Calculations on Pt2GeSi (Pmc21) with DFT (PBEsol) yield a lattice constant a of 3.658 Å, a b-axis lattice constant of 6.012 Å, a lattice parameter c of 5.659 Å, a calculated density of 13.10 g/cm³, an average distance from each atom to its closest neighbor of 2.435 Å and a smallest interatomic separation of 2.396 Å.
With PET-OMat-S (machine-learned potential), we obtain for a neutral nitrogen vacancy (site 4 of 4) in alpha-Si3N4 (28-atom supercell, N-rich conditions) an E_f of 4.87 eV.
Calculations on In4Ga4S3Se5 (Pm) with PET-OMAD-S+D3(BJ) (machine-learned potential) yield an E_form of -0.52 eV per atom.
Calculations on Sc2ZnAl (Fm-3m) with PET-OMat-S (machine-learned potential) yield an E_form of -0.43 eV per atom.
With r2SCAN meta-GGA, we obtain for a neutral tellurium vacancy (site 4 of 6) in a sheet of ScBiSb2Te6 (20-atom host supercell) a computed widest band gap in the vicinity of the Fermi level of 0.404 eV and a computed energy of the lowest unoccupied state relative to the highest occupied state of 0.238 eV.
Calculations on ordered Sr0.6Ca0.4O (C2/m) with DFT-LDA yield a smallest interatomic separation of 2.378 Å.
Calculations on NbCoSn (F-43m) with DFT (PBEsol) yield a computed energy band gap of 1.01 eV.
In the lab, TiCu (P4/nmm) shows a volume of 14.22 Å³/atom (diffraction). Calculations on gamma-TiCu (P4/nmm) with PET-OMAD-S (machine-learned potential) yield a volume of 13.8 Å³/atom.
With SevenNet-0 (machine-learned potential), we obtain for Ti3InO6 (R3) an E_form of -2.56 eV per atom.
With PET-MAD-S 1.6 (machine-learned potential), we obtain for LiAg2Cd (P4/mmm) an E_form of -0.14 eV per atom.
Calculations on a 2D sheet of PbGeBr2I2 (P2/m) (3-layer stack) with DFT-LDA yield an electron affinity χ of 4.42 eV.
With rev-vdW-DF2, we obtain for Zr substituting for La in LaPd2Ge2 (I4/mmm) (1 in 5) a density of states N(E) averaged over approximately EF ± 0.4 eV of 0.528 states/eV per atom.
With DFT (PBEsol), we obtain for a slab cut parallel to the (110) plane of MgSiN2 (thickness t ≈ 10 Å (ordered-cell indices), Hg substitution at the outermost Mg sites) a computed energy band gap of 2.11 eV.
Calculations on a neutral Te interstitial in rhombohedral Sb2Te3 (R-3m) (35-atom cell, Sb-rich) with PBE+D3(BJ) yield an E_f of 2.57 eV.
Calculations on the (001) surface of Fe2Ni3 (Immm) (12.7 Å film) with DFT (PBE) yield a net magnetic moment μ of 1.51 μB per atom.
Calculations on the (010) surface of WMoSi4 (P21/m) (6.8 Å film) with DFT (PBE) (remark: doubtful: it includes the strain energy of another functional's geometry) yield a specific surface energy of 2.31 J/m2.